According to r2SCAN, Zn4Cu3Pd [Im-3m] has a volume of 12.9 Å³/atom. At the r2SCAN+rVV10 level, Ca2Pt2Cd [Immm] shows a volume of 21.9 Å³/atom. At the PBEsol level, LaLiGeSe4 [P21] shows a volume of 27.3 Å³/atom. At the rev-vdW-DF2 level, InAgP2Se6 [R3] shows a volume of 24.4 Å³/atom. In experiments on InAgP2Se6 (P-31c), the volume is 24.26 Å³/atom (diffraction). According to r2SCAN+rVV10, LaGeBr [P4/nmm] has a volume of 26.3 Å³/atom. At the r2SCAN+rVV10 level, Al3PbTe4 [R-3m] shows a volume of 33.1 Å³/atom. According to r2SCAN, InCaLi2 [Fm-3m] has a volume of 22.1 Å³/atom. According to r2SCAN, YB12 [Fm-3m] has a volume of 8.1 Å³/atom. Experiment gives YB12 (Fm-3m) a volume of 8.11 Å³/atom (diffraction). At the PBEsol level, Fe2CsAs2 [I4/mmm] shows a volume of 20.9 Å³/atom. At the r2SCAN level, GaPtMg [Pnma] shows a volume of 16.8 Å³/atom. At the r2SCAN level, SnBa [Cmcm] shows a volume of 40.0 Å³/atom. As measured, it has a volume of 38.53 Å³/atom (diffraction). According to PBEsol, WZr6Sb2 [P-62m] has a volume of 21.4 Å³/atom.